compound; space group; system; method; remark; result
D022 tantalum trialuminide; -; (112) slab; PET-MAD, on structures that it relaxed and DFT didn't; on (112), with the saddle 0.14 eV below the gas; barrier to splitting gaseous H2O by a learned potential, which relaxed the structures 0.00 eV
Bi2 Ca1 Mg2; P-3m1, No. 164; -; HSE; -; calculated band gap 1.13 eV
As5 O5 Sc9; P4/n, No. 85; -; r2SCAN+rVV10; -; "shear modulus 44 GPa; Young's modulus 118 GPa"
Cu3 Ga5 Y2; Ibam, No. 72; (021) slab; r²SCAN; -; work function 4.18 eV
wittichenite-type Cu3SbS3; -; (011) slab; r²SCAN; -; surface energy 0.33 J/m²
Ga1 O6 Pr3; Cmc2_1, No. 36; -; r²SCAN; -; formation energy -3.25 eV per atom
Se5 V1; C2/m, No. 12; -; r2SCAN+rVV10; -; calculated least direct gap 0.88 eV
Cu3 La1 Se3; P-31m, No. 162; -; r²SCAN; -; formation energy -0.91 eV per atom
Ca1 F6 Sr2; P-3m1, No. 164; -; r2SCAN+rVV10; -; volume 15.1 Å³ per atom
La2Co; C2/m; -; r2SCAN+rVV10; -; net magnetic moment 0.00 μB per atom
Mn3 O8 Pd1; R-3m, No. 166; -; r2SCAN+U+rVV10; the magnetic order is undecided; "largest atomic moment 2.72 μB; magnetisation 0.82 T; lead of parallel spins over the best other order 0.0 meV per magnetic atom"
B2 Gd2 Ge1 O8; Pbcn, No. 60; -; an estimate of Ce³⁺'s light (r2SCAN+U ΔSCF and a learned potential's force constants); -; "estimated Stokes shift of Ce³⁺ 0.44 eV; estimated width of each of Ce³⁺'s two emission bands at 300 K 272 meV"
La2RhAl4Si2; I4/mmm; -; r²SCAN; -; volume 20.4 Å³ per atom
Ag4In4PoO4(SeO4)7; Cm; -; r2SCANh; -; volume 14.8 Å³ per atom
Hg2Tl7; C2/m; -; r2SCAN+rVV10; -; "shear modulus 6 GPa; Young's modulus 16 GPa"
CaSi2B2O8; Pnma; pH: 7; a Pourbaix diagram (r2SCAN, with tabulated energies of ions and oxides); -; "driving force to decompose in water at pH 7 and 1.23 V 0.09 eV per atom; share of its atoms other than O and H that dissolve or leave as gas at pH 7 and 1.23 V 100 %; volume of the solids with oxygen that it turns into at pH 7 and 1.23 V, over its own 0.0"
Al3 Gd1 Pd2; P6/mmm, No. 191; neutral Al vacancy defect, Al-rich; r²SCAN; -; formation energy 2.02 eV
Li1 O6 Ta1 Te1; R3, No. 146; -; HSE06 with spin-orbit coupling; -; calculated band gap 4.30 eV
NaCaAsO4; Cmcm; -; r²SCAN; -; bulk modulus 81 GPa
C2 Cr1 Ti1; R-3m, No. 166; (10-14) slab; the study of adsorption in HSE06+D4 (starting from r2SCAN's structures); -; adsorption energy of O by HSE06+D4 -0.166 eV
Pd1 Sn6 Sr2; Cmce, No. 64; (223) slab; r²SCAN; -; work function 3.76 eV
Fe5Ni7; P4/mmm; (113) surface; r²SCAN; -; work function 4.95 eV
Ba4 O16 Sn11 Zn1; Pm, No. 6; -; r2SCANh; -; net magnetic moment 0.00 μB per atom
Ba1 O2 Sn1; P2_1/c, No. 14; (010) slab; band alignment in G0W0 (on r2SCAN's bands); -; "ionisation energy by G0W0 at the most stable face 4.48 eV; electron affinity by G0W0 at the most stable face 1.74 eV"